DFT results

With PBEsol, we obtain for MgY2GeO6(11-20) surface [R-3] (10.8 Å film) an electron affinity of 2.92 eV.

With HSE12, we obtain for the (010) surface of PbCd2Se3 [C2/c] (6.2 Å film) an electron affinity of 3.76 eV.

With HSE06+D3, we obtain for a sheet of ZrSe2 (zirconium(IV) selenide) [P63mc] (2 layers) an electron affinity of 5.04 eV. In experiments on ZrSe2 (P-3m1), the electron affinity is 5.02 eV ((001) face, photoemission threshold minus known band gap).

Calculations on Sr2InNbO6(010) surface [P21/c] (5.8 Å film) with r2SCAN+D3(BJ)-ATM yield an electron affinity of 1.72 eV.

Calculations on Pb7S5Se2(100) surface [P-1] (8.2 Å film) with HSE06 yield an electron affinity of 3.36 eV.

With HISS, we obtain for the (001) surface of aragonite CaCO3 [Pnma] (4.0 Å film) an electron affinity of 1.03 eV.

With PBEsol+U, we obtain for NbVO5(100) surface [P4/nmm] (16.9 Å film) an electron affinity of 5.52 eV.

With HSE06, we obtain for a (100) film of Na4InBr5 (about 14 Å thick ({310} on the underlying cubic axes)) an electron affinity of 1.65 eV.

With HSE06, we obtain for a sheet of Ge8Se3STe4 (remark: doubtful) an electron affinity of 3.38 eV.

With r2SCAN+rVV10, we obtain for a sheet of BiSF [P3m1] (1 layer) (remark: doubtful) an electron affinity of 5.00 eV.

With mTASK, we obtain for a (110)-oriented surface of Mg3BN3 (magnesium boronitride) [P4/mmm] (4.4 Å film) an electron affinity of 0.75 eV.

Calculations on a (100)-oriented surface of CaWO4 (calcium wolframate) [I41/amd] (3.7 Å film) with HISS yield an electron affinity of 2.27 eV.

With HSE06, we obtain for a Zn substitutional on Al (Zn_{Al}) in a sheet of AlCl3 (aluminium trichloride) (1 in 8) an electron affinity of 8.35 eV.

Calculations on CsPbAs(010) surface [R3m] (19.6 Å film) with SG4 yield an electron affinity of 2.21 eV.

With PBEsol, we obtain for the (10-10) surface of SnGe [P63mc] (3.7 Å film, hydrogen-capped) an electron affinity of 3.52 eV.

With HISS+SOC, we obtain for double perovskite Ba2CaTeO6(110) surface (8.9 Å film) an electron affinity of 2.62 eV.

With PBEsol, we obtain for the (100) surface of Ga3Al2As2Sb3 [I-4m2] (4.2 Å film) (remark: doubtful: the cells may differ in a second way, such as a distortion that only some of them made, so their differences needn't come from the stated change) an electron affinity of 4.04 eV.

With r2SCAN, we obtain for InGa2PSb2(010) surface [Cm] (8.5 Å film) an electron affinity of 3.82 eV.

With HISS, we obtain for Cd2Zn2S3Se(11-20) surface [R3m] (4.0 Å film) an electron affinity of 3.27 eV.

Calculations on the (100) surface of Ag2CuInS4 [I-4] (5.6 Å film) with PBEsol yield an electron affinity of 4.44 eV.

With PBE0@PBE, we obtain for anti-CdCl2-type dicesium oxide(11-20) surface (12.4 Å film) an electron affinity of 0.87 eV. When Cs2O (R-3m) is measured, the electron affinity is 0.6 eV (approximate).

With r2SCAN, we obtain for the (001) surface of CsHS2O7 [P-1] (8.6 Å film) an electron affinity of 1.25 eV.

Calculations on SrReO3(110) surface [C2/m] (15.6 Å film) with HSE06 yield an electron affinity of 2.35 eV.

With HISS, we obtain for the (100) surface of SrTeO4 [Pbcn] (8.4 Å film) an electron affinity of 4.25 eV.

Calculations on a sheet of MnTeMoO6 [P21212] (2 layers) with r2SCAN+rVV10 (remark: not the ground state) yield an electron affinity of 4.89 eV.

Calculations on a sheet of PtTeCl2 [P-1] (4 layers) with HSE06 yield an electron affinity of 5.53 eV.

With HISS, we obtain for a sheet of Sn3GeSSe7 [Cm] (2 layers) (remark: doubtful) an electron affinity of 5.33 eV.

With AM05, we obtain for ordered CdSe0.6Te0.4(010) surface [R3m] (4.4 Å film) an electron affinity of 3.28 eV.

With HSE06, we obtain for ordered Ga0.4Al0.6N(001) surface [C2/m] (9.2 Å film) an electron affinity of 2.57 eV.

With r2SCAN, we obtain for a (110)-oriented surface of Rb2SiF6 (rubidium silicofluoride) [Fm-3m] (11.9 Å film) an electron affinity of 0.81 eV.

Calculations on CsClF2(010) surface [Pnnm] (7.6 Å film) with SCAN+rVV10 yield an electron affinity of 2.62 eV.

With r2SCAN+D4, we obtain for the (110) surface of rutile MgF2 [P42/mnm] (13.1 Å film) an electron affinity of 2.41 eV.